With PBEsol+D3, we obtain for the (110) surface of zinc-blende InP in F-43m (12.6 Å film) (remark: doubtful: it includes the strain energy of another functional's geometry) a surface energy γ of 0.83 J/m^2. In the lab, the (110) surface of InP (F-43m) shows a surface energy of 0.86 J/m² (single crystal, (110) face, indentation bend fracture).

Calculations on CeO$_2$ in I4$_1$/amd, no. 141 with PBE0 yield a theoretical widest band gap in the vicinity of the Fermi level of 4.340 eV and a theoretical energy gap between occupied and unoccupied states of 4.340 eV. In experiments on CeO2 (Fm-3m), the band gap is 3.2 eV (approximate value).

Calculations on a neutral arsenic vacancy (V$_{As}$) (next to 1 Al and 3 B) in BAl$_3$P$_2$As$_2$ in P3m1, no. 156 (32-atom supercell) with AM05 yield a total spin magnetic moment of the cell of 1 Bohr magnetons and a highest spin magnetic moment among all atomic sites of 0.566 Bohr magnetons.

Calculations on Au$_3$Cu in Cmmm, no. 65 with DFT (PBEsol) yield a lattice parameter a of 5.716 angstrom, a cell length b of 11.31 angstrom and a unit cell dimension c of 3.956 angstrom.

With PET-OMAD-S (machine-learned potential), we obtain for YGe$_3$(0 0 1) in Cmcm, no. 63 (d$_{slab}$ = 9.7 Å) a surface energy γ of 1.09 J/m^2.

With rVV10, we obtain for an atomically thin sheet of SnCdSSe in R3m, no. 160 (3 monolayers) a theoretical E$_g$ (direct) of 0.642 eV.

Calculations on vanadium on the titanium site in RbKTiCl$_6$ in F$\bar{4}$3m, no. 216 (1-in-4 replacement) with WC (remark: doubtful: it includes the strain energy of another functional's geometry) yield a substitution energy E$_{sub}$ of 2.40 eV.

With DFT (PBE), we obtain for the (010) surface of ZrTiSi2 in Pmn21 (13.5 Å film) a surface energy γ of 2.41 J/m^2.

With DFT (PBEsol), we obtain for the (110) surface of Cu2InAl3 in Fmm2 (8.6 Å film) a workfunction of 4.28 eV.

Calculations on In$_5$P$_4$As(11$\bar{2}$0) in R3m, no. 160 (d$_{slab}$ = 8.5 Å) with PBE0+D3(BJ)-ATM yield a theoretical band gap of 2.40 eV.

With MS2, we obtain for rocksalt MgS(0 0 1) (d$_{slab}$ = 5.2 Å) an ionization energy of 5.99 eV.

With DFT (PBEsol), we obtain for the (11-20) surface of Al2AsBi in R3m (6.4 Å film) a workfunction of 4.78 eV.

With DFT-LDA, we obtain for β-Ga$_2$Se$_3$(0 1 0) in Cc, no. 9 (d$_{slab}$ = 18.0 Å) an ionization energy of 5.56 eV.

Calculations on HfZr$_2$Ni$_3$Al$_3$ in Amm2, no. 38 with DFT (PBEsol) yield a formation energy from the elements of -0.66 eV/atom.

Calculations on WMo3O12 in Cm with rev-vdW-DF2 yield a theoretical band gap of 1.55 eV.

With r2SCAN meta-GGA, we obtain for Ta$_2$V$_3$CN$_4$(1 1 0) in I4/mmm, no. 139 (d$_{slab}$ = 8.4 Å) (remark: doubtful: it includes the strain energy of another functional's geometry) a surface energy γ of 1.16 J/m^2.

Calculations on manganese on the cobalt site (Mn$_{Co}$) in CoCr$_2$O$_4$ in I4$_1$/amd, no. 141 (1-in-4 replacement) with DFT (PBEsol) yield a total spin magnetic moment of the cell of 9.999 Bohr magnetons and a highest spin magnetic moment among all atomic sites of 4.147 Bohr magnetons.

With AM05, we obtain for a neutral selenium vacancy (V$_{Se}$) (site 3 of 3) in a sheet of Ga$_6$TeSe$_5$ (36-atom supercell) (remark: doubtful) an electron affinity χ of 4.25 eV.

Calculations on the (100) surface of HfO2 in C2/m (18.9 Å film) with r2SCAN meta-GGA yield a surface energy γ of 1.88 J/m^2.

Calculations on orthorhombic tridymite (SiO2) in C2221 with HSE06@PBE yield a theoretical E$_g$ (direct) of 7.389 eV. In experiments on SiO2 (P42/mnm), the optical gap is 8.75 eV (single crystal, 290 K, optical absorption threshold).

With PBE+D3(BJ), we obtain for an atomically thin sheet of InGaSe$_2$ in C2/m, no. 12 (4 monolayers) an ionization energy of 5.29 eV.

With DFT (PBE), we obtain for K$_4$HgP$_2$(11$\bar{2}$0) in R$\bar{3}$m, no. 166 (d$_{slab}$ = 14.0 Å) an electron affinity χ of 2.21 eV.

With PET-OMAD-S (machine-learned potential), we obtain for a neutral nitrogen vacancy (V$_{N}$) in Al$_2$NP in R$\bar{3}$m, no. 166 (28-atom supercell, elemental reference states) a formation enthalpy of 3.30 eV.

With DFT-LDA, we obtain for antimony on the sulfur site (Sb$_{S}$) (site 1 of 3) in TiSnS$_3$Se in P3m1, no. 156 (+1.6% biaxial strain in the (0001) plane, 1/12 doping) (remark: doubtful) a total spin magnetic moment of the cell of 0.000 Bohr magnetons and a highest spin magnetic moment among all atomic sites of 0.000 Bohr magnetons.